Simulation summary

Crystal & Symmetry & Theory & Remark & Result & expt. \\
\hline
MoSi$_{3}$C$_{4}$ & Cm & GGA-PBEsol & - & density of states within about 0.4 eV of the Fermi energy 0.241 states/eV per atom & - \\
MnSnO3 & R3c & PET-OMat-S (machine-learned potential) & not the ground state & atomic volume 12.3 A^3/atom & MnSnO3 (R-3): volume 12.02 Å³/atom (diffraction) \\